- tetragonal Sc₃Au₄ (I4/mmm, no. 139): DFT-PBEsol incompressibility 110 GPa
- InGa3Al2N6 (R3), -3% biaxial strain in the (11-20) plane: DFT-r2SCAN lattice parameter a 5.484 Å, c-axis length 15.13 Å, ρ_calc 5.697 g/cc, average distance from each atom to its closest neighbor 1.904 Å, distance from indium to the closest atom in its first coordination shell 2.098 Å, maximum first-shell In–neighbour separation r_max 2.118 Å
- L12 VIr₃: PET-OMat-S (machine-learned potential) mean atomic volume 14.1 Å³ per atom [expt.: volume 13.85 Å³/atom (diffraction)]
- rhombohedral Co₄Ag₃ (R3̄m, no. 166), under uniaxial strain of +1.5% in the [112̄0] direction: BEEF-vdW magnetic moment 0.97 Bohr magnetons per atom
- SnSi3C2Ge2 (Cm), at 1.5 GPa: PET-OMat-S (machine-learned potential) mean atomic volume 16.2 Å³ per atom
- rhombohedral PdAuSn₆ (R3̄, no. 148): optPBE-vdW density of states within about 0.2 eV of the Fermi energy 0.447 states/eV per atom
- rhombohedral AgTlO₂ (R3̄m, no. 166): SevenNet-0 (machine-learned potential) single-crystal elastic constant C44 4.66 GPa, Poisson's ratio from the Hill-averaged bulk and shear moduli 0.411
- rhombohedral Sn₂Ge₅Te₇ (R3̄m, no. 166), uniaxially strained by +2% along [0001], zero transverse strain: DFT-PBEsol strain energy Es 2.710 meV per atom, uniaxial tensile stress (negative in compression) 1.636 GPa
- tetragonal VFe₂Ge (I4/mmm, no. 139): OFR2 (remark: doubtful: it includes the strain energy of another functional's geometry) E_f -0.25 eV per atom
- CuAgAl2S2Te2 (C2), P1 order with 50% unlike pairs: DFT-r2SCAN E_f -0.62 eV per atom
- monoclinic Zr₂TiWSi₄ (Pm, no. 6), (001) in-plane biaxial strain of +2.25%: rev-vdW-DF2 density of states within about 0.2 eV of the Fermi energy 0.594 states/eV per atom
- tetragonal Sr₂CrTaO₆ (P4/mcc, no. 124): DFT-PBEsol (remark: not the ground state) max. atomic spin moment ms 2.640 Bohr magnetons, optical transition energy (median) 6.088 eV, E − E(I4/m ordering) 35.60 meV per atom
- orthorhombic HfTiO₄ (Cmmm, no. 65): DFT-PBEsol θD^el 581.2 K
- tetragonal LaRu₂Zn₂C (P4/mmm, no. 123): PBEsol+SOC density of states within about 0.2 eV of the Fermi energy 0.505 states/eV per atom
- triclinic Hg₄As₃P₅ (P1, no. 1): LMBJ calculated direct gap Eg,dir 1.383 eV
- orthorhombic TaWMo₄CuIr (Pmm2, no. 25), (010) in-plane biaxial strain of +3%: DFT-HSE06 (remark: doubtful: the average over energy may be far from the value at the Fermi level itself, and can even change the other way) density of states within about 0.2 eV of the Fermi energy 0.600 states/eV per atom
- monoclinic HfSe₃ (P2₁/m, no. 11), under uniaxial strain of -1.5% in the [010] direction: rev-vdW-DF2 calculated energy band gap 0.00 eV [expt.: unstrained HfSe3 (ZrSe3 type, P21/m): optical gap 1.02 eV (diffuse reflectance spectroscopy)]
- triclinic Ag₄Zn₂SnSiO₈ (P1, no. 1), (100) in-plane biaxial strain of -2.4%: MACE-MPA-0 (machine-learned potential) mean atomic volume 14.3 Å³ per atom
- tetragonal MoSiC₂ (P4̄m2, no. 115): DFT-PBEsol calculated energy band gap 0.00 eV
- tetragonal PtVGeSi (P4mm, no. 99): DFT-PBEsol E_f -0.35 eV per atom
- In5N2Sb3 (Imm2), -0.8% uniaxial strain along [010]: DFT-PBEsol mean atomic volume 23.0 Å³ per atom
- tetragonal AgBSe₂ (I4̄2d, no. 122): vdW-DF-C09 mean atomic volume 19.2 Å³ per atom
- trigonal V₂CrRuN₄ (P3m1, no. 156), under uniaxial strain of -1.2% in the [11̄00] direction: DFT-r2SCAN density of states within about 0.2 eV of the Fermi energy 0.586 states/eV per atom, strain energy Es 1.984 meV per atom, uniaxial tensile stress (negative in compression) -5.946 GPa
- MgZrPdIn (F-43m): DFT-r2SCAN single-crystal elastic constant C44 51.29 GPa, Poisson's ratio from the Hill-averaged bulk and shear moduli 0.381
- C12H12Cl4N2Pt (P-1): PET-OMat-S+D3(BJ) (machine-learned potential) mean atomic volume 11.4 Å³ per atom [expt.: volume 11.68 Å³/atom (173 K, diffraction)]
- monoclinic Ti₄Si₃Ge (P2/m, no. 10): DFT-r2SCAN E_f -0.51 eV per atom
- tetragonal LaCrO₄ (I4₁/a, no. 88), ferromagnetic (001) planes stacked antiferromagnetically: DFT-HSE06 magnetic moment 0.00 Bohr magnetons per atom
- tetragonal Na₅PO₄Te (P4/nmm, no. 129): MACE-MPA-0 (machine-learned potential) incompressibility 32 GPa
- In2AlGaSe6 (P1), +0.75% uniaxial strain along [001]: DFT-HSE06 calculated energy band gap 2.01 eV
- trigonal Fe₃RhPt₂ (P3m1, no. 156), in the unit cell of Ru₃RhPt₂: DFT-PBEsol magnetic moment 1.45 Bohr magnetons per atom
- rhombohedral Sc₄NiAu₂Ga (R3̄m, no. 166): AM05 (remark: doubtful: it includes the strain energy of another functional's geometry) E_f -0.66 eV per atom
- monoclinic Mg₂CdZnSe₄ (Cm, no. 8): rSCAN direction-averaged hole mass mh (harmonic mean) 0.390 mₑ